We ran GGA-PBEsol on CuPt-ordered InP<sub>0.5</sub>As<sub>0.5</sub> (R3m) and found that its crystal density is 5.230 g/cm3, its average distance from each atom to its closest neighbor is 2.566 angstrom, its lattice constant a is 4.223 angstrom, its c is 20.70 angstrom and its minimum In–neighbor distance d<sub>min</sub> is 2.545 angstrom. When SnGe5N8 (F-43m) (+0.8% uniaxial strain along [001]) is calculated with GGA-PBE, the crystal density is 6.483 g/cm3, the average distance from each atom to its closest neighbor is 1.986 angstrom, the min. Sn–1NN distance is 2.040 angstrom, the distance from Sn to its farthest first-shell neighbor is 2.040 angstrom and the average lateral strain is -0.259 %. When alpha-lithium gallium oxide is calculated with GGA-PBEsol, the crystal density is 5.093 g/cm3, the average distance from each atom to its closest neighbor is 2.038 angstrom, the lattice constant a is 2.916 angstrom, the c is 14.43 angstrom and the average of the 6 shortest interatomic distances from the Ga site is 2.004 angstrom. When LiGaO2 (R-3m) is measured, a = 2.911, c = 14.466 Å (powder). When LiGaO2 (orthorhombic, class 2mm, Pna21) is measured, the density is 4.19 g/cm³. When antifluorite K2O (Fm-3m) is calculated with GGA-PBEsol, the crystal density is 2.447 g/cm3, the average distance from each atom to its closest neighbor is 2.748 angstrom, the lattice constant a is 6.347 angstrom and the average of the 4 shortest interatomic distances from the K site is 2.748 angstrom. In experiments on it, the density is 2.32 g/cm³ (cubic, 293 K, listed as specific gravity) and a = 6.44 Å (fluorite, X-ray diffraction). We ran LDA on VSi (Fm-3m) and found that its crystal density is 4.771 g/cm3, its average distance from each atom to its closest neighbor is 2.396 angstrom, its lattice constant a is 4.792 angstrom and its average of the 6 shortest interatomic distances from the Si site is 2.396 angstrom. We ran r²SCAN on orthorhombic Hf<sub>3</sub>MoN<sub>4</sub> (Imm2) and found that its crystal density is 12.85 g/cm3, its average distance from each atom to its closest neighbor is 2.217 angstrom, its lattice constant a is 3.051 angstrom, its b lattice parameter is 11.04 angstrom, its c is 5.273 angstrom and its average of the 6 shortest interatomic distances from the Mo site is 2.207 angstrom. We ran r²SCAN on Sb4PO4I (C2/m) and found that its crystal density is 6.235 g/cm3, its average distance from each atom to its closest neighbor is 2.272 angstrom, its lattice constant a is 12.59 angstrom, its b lattice parameter is 3.765 angstrom, its c is 8.236 angstrom and its conventional unit cell angle β is 104.7 degrees. When Na2PdH2 (I4/mmm) is calculated with GGA-PBEsol, the crystal density is 3.673 g/cm3, the average distance from each atom to its closest neighbor is 1.957 angstrom, the lattice constant a is 3.521 angstrom, the c is 11.26 angstrom and the average of the 5 shortest interatomic distances from the Na site is 2.468 angstrom. We ran GGA-PBEsol on tetragonal SrCdPb<sub>2</sub>S<sub>6</sub> (I-42m) and found that its crystal density is 5.080 g/cm3, its average distance from each atom to its closest neighbor is 2.558 angstrom, its lattice constant a is 6.800 angstrom, its c is 11.41 angstrom and its average of the 4 shortest interatomic distances from the Cd site is 3.033 angstrom. We ran GGA-PBE on cubic TaHg<sub>3</sub> (Pm-3m) and found that its crystal density is 15.96 g/cm3, its average distance from each atom to its closest neighbor is 3.065 angstrom, its lattice constant a is 4.335 angstrom and its average of the 12 shortest interatomic distances from the Hg site is 3.065 angstrom. We ran GGA-PBE on cubic Cu<sub>4</sub>In<sub>7</sub>Sn (P-43m) and found that its crystal density is 7.532 g/cm3, its average distance from each atom to its closest neighbor is 2.758 angstrom, its lattice constant a is 6.378 angstrom and its average of the 8 shortest interatomic distances from the Cu site is 2.762 angstrom. We ran GGA-PBEsol on tetragonal RhCo<sub>2</sub>CuAl<sub>2</sub> (P-4m2) and found that its crystal density is 6.303 g/cm3, its average distance from each atom to its closest neighbor is 2.385 angstrom, its lattice constant a is 4.116 angstrom, its c is 10.52 angstrom and its average of the 10 shortest interatomic distances from the Rh site is 2.540 angstrom. When hexagonal ordered Sc<sub>0.625</sub>Al<sub>0.375</sub>N (P-6m2) (25% unlike-species pairs, P-6m2 ordering) is calculated with r²SCAN, the crystal density is 3.561 g/cm3, the average distance from each atom to its closest neighbor is 2.025 angstrom, the lattice constant a is 3.615 angstrom and the c is 17.21 angstrom. We ran GGA-PBEsol on monoclinic Pt<sub>2</sub>Ru<sub>2</sub>GeSi<sub>3</sub> (Pm) and found that its crystal density is 10.86 g/cm3, its average distance from each atom to its closest neighbor is 2.423 angstrom, its lattice constant a is 5.603 angstrom, its b lattice parameter is 3.193 angstrom, its c is 6.405 angstrom and its conventional unit cell angle β is 90.20 degrees. We ran GGA-PBEsol on cubic Li<sub>2</sub>HgSn (F-43m) and found that its crystal density is 7.300 g/cm3, its average distance from each atom to its closest neighbor is 2.909 angstrom, its lattice constant a is 6.718 angstrom and its average of the 8 shortest interatomic distances from the Li site is 2.909 angstrom. We ran GGA-PBEsol on hexagonal TaSiC<sub>2</sub> (P6<sub>3</sub>mc) and found that its crystal density is 7.931 g/cm3, its average distance from each atom to its closest neighbor is 1.957 angstrom, its lattice constant a is 3.204 angstrom, its c is 10.98 angstrom and its average of the 4 shortest interatomic distances from the Ta site is 2.073 angstrom.